Computed values

[GGA-PBEsol] La2FeIn8 (P4/mmm) (remark: not the ground state): density of states within about 0.4 eV of the Fermi level = 0.627 states/eV per atom, spin polarisation near the Fermi level = -31.37 %, largest spin moment on one atom = 1.652 μB
[MS2] Pb3Si3C4Ge2 (Cm): calculated band gap = 0.00 eV
[GGA-PBEsol] NaAg3ZrSe4 (P-43m): formation energy = -0.68 eV/atom
[mBEEF] TiPt2Ga (Pmmn), substitutional Ge on the Ga site, 1 in 8: density of states within about 0.4 eV of the Fermi level = 0.515 states/eV per atom
[MS0] Fr4HfTe4 (110) surface (I-42m), 21.9 Å film (remark: doubtful: it includes the strain energy of another functional's geometry): surface energy = 0.18 J/m2
[PET-OMat-S (machine-learned potential)] Ru2Rh3CoAl6 (I4/mmm), neutral Rh vacancy (8-fold site), 24-atom cell, from the pure elements: formation energy = 2.68 eV
[OFR2] LaRuGe (P4/nmm): density of states within about 0.2 eV of the Fermi level = 0.781 states/eV per atom
[GGA-PBEsol] Fe2CoPdNi2 (C2/m), (100) surface, 11.3 Å film: surface energy = 2.37 J/m2
[mBEEF] Cs4BeP2 (R-3m), neutral Cs vacancy (11-fold site), 28-atom cell, from the pure elements: formation energy = 1.54 eV
[HSE] NiCu15 (P-6m2), neutral Cu vacancy (site 2 of 5), 48-atom cell: density of states within about 0.4 eV of the Fermi level = 0.250 states/eV per atom
[HSE] YLuS3 (110) surface (Cmcm), 14.3 Å film: calculated smallest direct gap = 2.116 eV
[PET-OMAD-S (machine-learned potential)] Sc2Pd2Ag (100) surface (P4/mbm), 14.7 Å film: surface energy = 1.49 J/m2
[r²SCAN] Re4FeSi3 (I4/mcm): volume = 13.1 Å³/atom
[r²SCAN+rVV10] Ni5Ge (C2/m), (100) surface, 14.7 Å film (remark: doubtful: it includes the strain energy of another functional's geometry): surface energy = 2.67 J/m2
[GGA-PBEsol] BaSi2 (P4332): volume = 24.9 Å³/atom [experiment: BaSi2 (P-3m1): volume 25.20 Å³/atom (diffraction)]
[r²SCAN+rVV10] La3NiAlS7 (P63), Li substituting for Ni, 1 in 4 (remark: not the ground state): net spin moment of the cell = 5 μB, largest spin moment on one atom = 1.339 μB
[r²SCAN] Ca2NiCuSn4 (010) surface (Amm2), 8.7 Å film: density of states within about 0.2 eV of the Fermi level = 0.472 states/eV per atom
[B3LYP] Mg3Hg2ZnTe6 (P3m1): calculated widest gap near the Fermi level = 1.340 eV, calculated gap between filled and empty levels = 1.340 eV
[DFT-LDA] SrMnNiAs2 (I-4m2), (100) surface, 8.0 Å film: work function = 4.07 eV
[r²SCAN] Rh4ZnGe2 (P4/mmm), neutral Rh vacancy, 28-atom cell, from the pure elements: formation energy = 1.40 eV
[HSE] K2BaCd2Te4 (C2/m), (010) surface, 6.9 Å film: calculated smallest direct gap = 0.618 eV
[HISS] CdI2, Ag substituting for Cd in a sheet, 1 in 16: electron affinity = 6.51 eV
[r²SCAN+D3(BJ)] TaSn4Se10 (P-3m1), substitutional Nb on the Sn site (site 2 of 2), 1 in 12: density of states within about 0.4 eV of the Fermi level = 0.212 states/eV per atom
[r²SCAN+D3(BJ)] Y2H2BrI3 (P3m1), neutral Ar interstitial, 32-atom cell: calculated widest gap near the Fermi level = 3.384 eV, calculated gap between filled and empty levels = 3.384 eV